formula	space group	system	functional	IP [eV]	expt.
CaMg2Bi2	P-3m1	(10-11)-oriented surface, Mg-terminated, with Bi beneath, from the bulk band edges	HSE	3.77	-
Cu4ZnFeGe2S8	Amm2	(102) surface, ending in ZnGeS2 over Cu2S2, from the bulk band edges	HSE	5.85	-
Y4C3	I-43d	(110)-oriented surface, terminated by half a layer of Y, with Y beneath, from the bulk band edges	r²SCAN	3.20	-
AlSiP3	Pnma	(001)-oriented surface, terminated by 2 P, with P beneath, from the bulk band edges	HSE	5.36	-
In3AlAs4	P-43m	(210) surface, ending in As over InAl, from the bulk band edges	HSE	5.14	-
α-PbO2-type TiO2	-	(001)-oriented surface, O-terminated, with Ti beneath, from the bulk band edges	r²SCAN	7.44	TiO2 (P42/mnm): ionisation energy 7.57 eV (single crystal, (001) face, UPS work function plus XPS valence-band edge)
TiVO3	R-3	(10-11)-oriented surface, O-terminated, with V beneath, from the bulk band edges	HSE	4.18	-
BaBiO2Cl	Cmcm	(101)-oriented surface, terminated by 0.5 Cl (out of BaBiCl), with O, BaBiCl0.5 (out of BaBiCl) and O beneath, from the bulk band edges	r²SCAN	5.96	-
orthorhombic ZnSb	Pbca	(010)-oriented surface, Zn-terminated, with Sb beneath, from the bulk band edges	HSE	4.55	-
Co2GeO4	R-3m	(01-12)-oriented surface, Ge-terminated, with Co2O4 beneath, from the bulk band edges	r2SCAN+U	5.31	-
Cs2RbCo(CN)6	P2_1/c	(10-1)-oriented surface, terminated by N (out of CN2), with CN (out of CN2) and N beneath, from the bulk band edges	HSE	8.73	-
ilmenite-type MgGeO3	-	(0001)-oriented surface, Mg-terminated, with 3 O beneath, from the bulk band edges	HSE	6.68	-
Cu2ScO4	I4_1/a	(101)-oriented surface, O-terminated, with O and 3 Cu beneath, from the bulk band edges	HSE	8.24	-
Ca2PO3N	Pnma	(100)-oriented surface, O-terminated, with Ca beneath, from the bulk band edges	HSE	4.55	-
La5Ir2O12	C2/m	(100)-oriented surface, terminated by 2 La, with 4 O beneath, from the bulk band edges	r²SCAN	2.34	-
MgZn2O3	Cc	(010)-oriented surface, MgZnO2-terminated, with Zn2O2 beneath, from the bulk band edges	HSE	6.63	-
YMn3Al4O12	Im-3	(211)-oriented surface, O-terminated, with MnAl (out of YMnAl2) and O beneath, from the bulk band edges	HSE	8.03	-
defect chalcopyrite ZnGa2S4	-	(110)-oriented surface, terminated by half a layer of GaS2, with ZnGaS2 beneath, from the bulk band edges	HSE	7.62	-
Mg2SnGeP4	I-4	(110) surface, ending in MgGeP2 over P, from the bulk band edges	HSE	5.91	-
Sr6MnIn(BO3)6	P-1	(1-12) surface, ending in O over O, 2 O, B and Sr, from the bulk band edges	r2SCAN+U	5.39	-
C2H5KN3O3PS2	P-1	(1-10)-oriented surface, S-terminated, with half a layer of H and HN beneath, from the bulk band edges	r2SCAN+rVV10	6.15	-
Cu3VTe3Se	R3m	(0001) surface, ending in V over 3 Te, from the bulk band edges	r²SCAN	4.26	-
MgB9N	R-3m	(01-12)-oriented surface, terminated by Mg (out of MgN), with N (out of MgN) and B beneath, from the bulk band edges	HSE	5.14	-
Gd2Ti4O11	C2/c	(10-1)-oriented surface, O-terminated, with O and Gd beneath, from the bulk band edges	r²SCAN	7.56	-